## Na₆Ni₅Ag₂O₁₀ (space group Cm)
PBE+U results
largest single-site spin moment (m_max): 1.730 μ_B

## Ba2TiTaO6 (space group P4/mmm), at 12 GPa
WC results
computed E_g: 0.00 eV

## AuInPCl (space group Pmn2₁)
PBE+D3(BJ) results
formation energy per atom: -0.19 eV atom⁻¹

## zinc-blende GaP (space group F-43m)
DFT (PBEsol) results
total (electronic + ionic) dielectric constant: 12.7
measured: static permittivity 11.1 (zincblende, 298 K)

## NbMo₅N₆ (space group C2/m), uniaxially strained by +1.5% along [001]
DFT (r2SCAN) results
density of states within about 0.4 eV of the Fermi energy: 0.430 states/eV per atom
strain energy per atom: 4.268 meV atom⁻¹
uniaxial stress (tension positive): 8.887 GPa

## Ta₂TiMoS₈ (space group Pmm2), +1% (010) biaxial strain
rev-vdW-DF2 results
volume per atom: 19.2 Å³/atom

## Pb2ZrTiO6 (space group Amm2)
DFT (PBE) results
CBM effective mass: 0.96 mₑ

## cubic gallium arsenide, +1.5% biaxial strain parallel to (110), zero out-of-plane strain
DFT (PBE) results
remark: without LO-TO splitting
ω_max(Γ): 243 cm^-1
measured: unstrained GaAs (F-43m): highest zone-centre phonon 268.2 cm⁻¹ (far-infrared ellipsometry)

## MoFeNi2 (space group Pmmm), +1% biaxial strain in the (001) plane
DFT (PBEsol) results
volume per atom: 11.9 Å³/atom

## TaVO₅ (space group P2₁/m)
DFT (r2SCAN) results
unit cell dimension a: 3.915 Å
b: 3.722 Å
lattice parameter c: 12.40 Å
ρ: 5.733 g/cm³
⟨d_NN⟩: 1.796 Å
angle between the a and c axes of the conventional cell: 90.08 °

## In4GaSb5 (space group R3m)
DFT (PBEsol) results
formation energy per atom: -0.07 eV atom⁻¹

## dinickel germanide (space group Pnma), -2.25% biaxial strain parallel to (001), zero out-of-plane strain
DFT-LDA results
computed E_g: 0.00 eV

## HgZnS₂ (space group Cm), -1.5% (010) biaxial strain
PBE0@PBE results
computed min. direct gap: 2.244 eV

## BaCaV₂O₆ (space group P6̄m2)
DFT (PBE) results
computed E_g: 0.00 eV

## 8H-SiC (space group P63mc)
DFT (PBE) results
CBM effective mass: 0.38 mₑ
measured: SiC (alpha, wurtzite, P63mc): electron mass 0.6 m_e (300 K)

## 2H-copper aluminum oxide (space group P6₃/mmc)
DFT (PBEsol) results
computed E_g: 1.94 eV